Computed values

Within r2SCAN, LaNa3O6 [P213] is found to have a density of 4.04 g/cm³, an energy above competing phases of 57 meV/atom and a cohesive energy of 4.04 eV/atom.

Ba4SiTe2 [I-42d] was studied in HSE06, where its computed band gap equals 1.06 eV.

Within r2SCAN, the (0001) surface plane of GeRhS4Tl [R-3] is found to have a surface energy of 0.07 J/m2.

Rh4Y3 [R-3] was studied in r2SCAN, where its volume equals 18.9 Å³/atom.

RbPbBiTeO6 [Pmn21] was studied in r2SCAN, where its net moment equals 0.00 μB/atom.

Within r2SCAN+U, GeO6V2 [C2/m] is found to have a volume of 10.1 Å³/atom.

Within r2SCAN+rVV10, As32NaSc36Te8 [R-3m] is found to have an elongation of the equilibrium shape of 1, a flatness of the equilibrium shape of 4.05, a share of the equilibrium shape on its main form of face of 63 %, a mean surface energy of the equilibrium shape of 0.44 J/m², a formation energy of a 5 nm particle of -1.413 eV per atom and a sphericity of the equilibrium shape of 0.63.

The (10-11) surface plane of Ca2PtSi3 [P6/mmm] was studied in r2SCAN, where its surface energy equals 1.22 J/m2.

The (0001) surface plane of Ta2Te3 [R-3m] was studied in r2SCAN, where its surface energy equals 0.03 J/m2.

Co2F12Mg3 [P-421m] was studied in r2SCAN, where its density equals 3.58 g/cm³, its energy above competing phases equals 16 meV/atom and its cohesive energy equals 4.51 eV/atom.

CaO6V2 [Pbcn] was studied in r2SCAN, where its bulk modulus equals 111 GPa. In experiments on CaO6V2 (C2/m), the bulk modulus is 49.1 GPa (powder, high-pressure synchrotron X-ray diffraction).

Within HSE06, Sn4TeSe3 [P213] is found to have a computed band gap of 1.36 eV.

Within r2SCAN, the (11-20) surface plane of As15Ga16I [P3m1] is found to have a surface energy of 0.50 J/m2.

SrMn3InAl7Te16 [P1] was studied in HSE06, where its largest atomic moment equals 4.52 μB and its magnetisation equals 0.00 T.

Within r2SCAN, Zr3GaC2 [P63/mmc] is found to have a density of 6.46 g/cm³, an energy above competing phases of 0 meV/atom, a cohesive energy of 6.77 eV/atom and a states at Fermi level of 0.24 per eV per atom.

Within r2SCAN, LaNiSi [I41md] is found to have a spin polarisation of the current, negative for the minority spin of 0.00 %, a lowest plasma frequency of any direction of 2.24 eV, a highest plasma frequency of any direction of 2.94 eV, a resistivity times mean free path of 20.6 10⁻¹⁶ Ω m², a resistivity times mean free path, along the best axis of 17.4 10⁻¹⁶ Ω m² and a resistivity times mean free path, along the worst axis of 33.2 10⁻¹⁶ Ω m².

NbRe4Ta3W2 [I4/mmm] was studied in r2SCAN, where its energy of formation equals -0.35 eV/atom.

Cd5Pt2 [Ibam] was studied in r2SCAN, where its volume equals 19.3 Å³/atom.

Within r2SCAN, Ca2CoSi [R3m] is found to have a bulk modulus of 31 GPa.

Within HSE06, Ga3GeMgN5 [Cmc21] is found to have a computed least direct gap of 2.75 eV and a computed band gap with spin-orbit coupling of 2.75 eV.

Within the study of a defect (r2SCAN, against HSE06's band edges, with one trapped carrier's self-interaction removed), B on Ge's site in BeAlGeN3 [Cmc21] is found to have a defect's formation energy in mid-gap, under the growth that favours it of 1.64 eV.

CsLa3Te4 [R-3m] was studied in r2SCAN+rVV10, where its density equals 5.79 g/cm³, its energy above competing phases equals 7 meV/atom, its cohesive energy equals 4.73 eV/atom and its states at Fermi level equals 0.45 per eV per atom.

As6CsGeNaSi5 [P21/m] was studied in r2SCAN, where its bulk modulus equals 28 GPa.

CaO5Ti2 [P21] was studied in HSE06, where its computed least direct gap equals 3.55 eV, its density equals 4.00 g/cm³ and its energy above competing phases equals 61 meV/atom.

Within r2SCAN+rVV10, the (0001) surface plane of AlPdTe2 [P-3m1] is found to have a surface energy of 0.12 J/m2.

The (10-11) surface plane of Ge8Mn9Pd10 [R3m] was studied in RPBE (remark: on the Pd3Ge side of (10−11), O next to Mn, H to Pd), where its barrier to splitting gaseous H2O in RPBE equals 0.63 eV, its barrier to splitting adsorbed H2O in RPBE equals 0.97 eV and its transition-state energy for splitting H2O in RPBE equals 0.63 eV.

Within r2SCAN+rVV10, KNbN2 [C2/c] is found to have a shear modulus of 14 GPa and a Young's modulus of 38 GPa.

As2Ca6Se5Zn2 [R-3m] was studied in r2SCAN+rVV10, where its bulk modulus equals 58 GPa.

PbSn2Te4 [R3m] was studied in r2SCAN+rVV10, where its net moment equals 0.00 μB/atom.

Within r2SCAN, TaPd12Tl3 [P4/mmm] is found to have a bulk modulus of 159 GPa.

AlCoO3 [C2/m] was studied in r2SCAN, where its density equals 4.79 g/cm³, its energy above competing phases equals 90 meV/atom and its cohesive energy equals 5.59 eV/atom.

Within r2SCAN, the (001) surface plane of Ga8Pd3Tm3 [Immm] is found to have a work function of 3.98 eV.